Calculated properties

Within PBEsol, lithium cobaltate (space group Pmmn) is found to have an average volume per atom of 8.0 Å³ per atom. Measurements on LiCoO2 (R-3m) find a volume of 8.06 Å³/atom (diffraction).

Within r2SCAN, CsCl-type CoFe (-3% (111) biaxial strain) is found to have an average volume per atom of 10.9 Å³ per atom. In the lab, unstrained CoFe (Pm-3m) shows a volume of 11.66 Å³/atom (diffraction).

AlZn3P2 (space group C2/m) was studied in PBEsol, where its average volume per atom equals 15.8 Å³ per atom.

Within SevenNet-l3i5 (machine-learned potential), ZrFe2Si2 (space group I4/mmm) is found to have an average volume per atom of 13.8 Å³ per atom.

Within r2SCAN, BeHgZn2Te4 (space group P-4m2) is found to have an average volume per atom of 28.6 Å³ per atom.

Within SCAN, Nb3W5 (space group Cmmm) is found to have an average volume per atom of 16.3 Å³ per atom.

Within optB88-vdW, KBiTe2 (space group R3m) (pressurized to 3 GPa) is found to have an average volume per atom of 34.7 Å³ per atom.

ordered Zn0.25Cd0.25Hg0.5Se0.25Te0.75 (space group Pmm2) was studied in r2SCAN, where its average volume per atom equals 31.9 Å³ per atom.

Within LDA+SOC, NaCuC2 (space group P4/mmm) is found to have an average volume per atom of 15.9 Å³ per atom.

Within HSEsol, ordered BaMnSn0.75Ge0.25 (space group I4mm) (remark: not the ground state; doubtful) is found to have an average volume per atom of 30.0 Å³ per atom.

Within r2SCAN-L, MgLaAuGe2 (space group I-4m2) is found to have an average volume per atom of 21.3 Å³ per atom.

AgCuZnGeS4 (space group I-4) was studied in r2SCAN, where its average volume per atom equals 20.0 Å³ per atom.

Within PET-MAD-S 1.6 (machine-learned potential), BaMgCu2P2 (space group P-3m1) (+1% biaxial strain in the (11-20) plane) is found to have an average volume per atom of 18.8 Å³ per atom.

Within r2SCAN+rVV10, Mo2ReSSe5 (space group Cm) is found to have an average volume per atom of 20.0 Å³ per atom.

Cs2FCl (space group R-3m) was studied in SevenNet-0 (machine-learned potential), where its average volume per atom equals 35.6 Å³ per atom.

Within MS2, NaCl-type gallium(III) nitride is found to have an average volume per atom of 9.5 Å³ per atom. Experimentally, GaN (P63mc) has a volume of 11.52 Å³/atom (diffraction).

Within r2SCAN, Li3PTeSe3 (space group Cm) (+1.5% (100) biaxial strain) is found to have an average volume per atom of 25.1 Å³ per atom.

Ti2SiC (space group P4/mmm) was studied in SevenNet-l3i5 (machine-learned potential), where its average volume per atom equals 13.6 Å³ per atom.

CoNi3Ga4Ge4 (space group I-42m) (uniaxial strain ε = -1.2% along [110]) was studied in PET-OMat-S (machine-learned potential), where its average volume per atom equals 14.8 Å³ per atom.

SrPb2Bi (space group P4/mmm) (-0.8% (110) biaxial strain) was studied in r2SCAN, where its average volume per atom equals 31.5 Å³ per atom.

Ti3C (space group Immm) was studied in HSE06, where its average volume per atom equals 14.4 Å³ per atom.

Mo2Ru (space group I4/mmm) was studied in rMS-RPBEl, where its average volume per atom equals 15.1 Å³ per atom.

B4P2AsSb (space group Pmm2) was studied in PET-OMAD-S (machine-learned potential), where its average volume per atom equals 13.4 Å³ per atom.

CsBiN (space group C2/m) was studied in HSEsol, where its average volume per atom equals 37.0 Å³ per atom.

Within r2SCAN, W3Fe (space group Fm-3m) (remark: not the ground state) is found to have an average volume per atom of 15.0 Å³ per atom.

ordered Hg0.8Zn0.2Se0.8Te0.2 (space group Imm2) was studied in Stillinger-Weber (force field), where its average volume per atom equals 28.1 Å³ per atom.

Within SevenNet-l3i5 (machine-learned potential), CaMg3Rh4N4 (space group I4/mmm) is found to have an average volume per atom of 13.3 Å³ per atom.

CuAlSe2 (space group Pm) (at 0.5 GPa) was studied in vdW-DF2, where its average volume per atom equals 23.7 Å³ per atom. Experiment gives CuAlSe2 (I-42d) at ambient pressure a volume of 21.54 Å³/atom (diffraction).

Within OFR2, Ba2CaAl (space group P4/mmm) is found to have an average volume per atom of 42.8 Å³ per atom.

SrMgScPt2 (space group F222) was studied in PBEsol, where its average volume per atom equals 21.9 Å³ per atom.

ordered Rb0.75K0.25H (space group Pm-3m) was studied in MS1, where its average volume per atom equals 26.9 Å³ per atom.

Within LDA, KSnFI2 (space group P21/m) (+1.5% biaxial strain in the (001) plane) is found to have an average volume per atom of 29.7 Å³ per atom.